Simulation summary

| formula | space group | case | measured | theory | cell volume per atom [A^3/atom] |
|---|---|---|---|---|---|
| Hg7CdZn24Se32 | Cm | - | - | HSEsol | 23.7 |
| Pt24PdCa7O48 | No. 65 | - | - | PBEsol | 11.7 |
| Al2VO4 | Imma | - | - | r2SCAN+U | 9.6 |
| NaAsS2 | No. 148 | - | NaAsS2 (P21/c): volume 23.13 Å³/atom (diffraction) | r2SCAN+rVV10 | 23.7 |
| VScO4 | No. 63 | - | VScO4 (I41/amd): volume 11.72 Å³/atom (diffraction) | r2SCAN+U | 13.0 |
| VCu3Te4 | No. 215 | - | - | HSE06 | 26.7 |
| Ni4Si | No. 65 | - | - | r2SCAN | 10.4 |
| RhLaSi3 | No. 107 | - | - | r2SCAN | 18.0 |
| alpha-quartz-type FePO4 | No. 152 | - | volume 13.62 Å³/atom (173 K, diffraction) | r2SCAN+U | 13.8 |
| Ga2MnO4 | No. 227 | - | - | r2SCAN+U | 10.8 |
| Zn4MnHf5 | No. 123 | - | - | r2SCAN | 17.3 |
| Tl7AgSn8P8S32 | P1 | - | - | HSEsol | 24.4 |
| CoSrB | No. 129 | - | - | r2SCAN | 19.4 |
| PbTeO3 | No. 76 | - | PbTeO3 (C2/c): volume 17.79 Å³/atom (diffraction) | r2SCAN | 17.3 |
| TiCaO3 | No. 148 | - | TiCaO3 (Pnma): volume 11.18 Å³/atom (diffraction) | r2SCAN | 12.1 |
| YEu | No. 160 | - | - | r2SCAN | 36.6 |
| CsSmGeS4 | P212121 | - | - | r2SCAN | 28.6 |
| Lu2GeTe | No. 166 | - | - | r2SCAN+rVV10 | 25.5 |
| Zr2SrN3 | No. 62 | - | - | r2SCAN | 13.8 |
| InAc2Te | No. 123 | NM calculation | - | r2SCAN | 39.1 |
| Ga2SbP | No. 122 | - | - | r2SCAN+rVV10 | 23.9 |
| Sn4Y5 | No. 62 | - | - | r2SCAN | 28.4 |
| Mn7Zr6 | No. 12 | - | - | r2SCAN | 18.0 |
| Ga5CoLi | No. 123 | - | - | r2SCAN | 15.1 |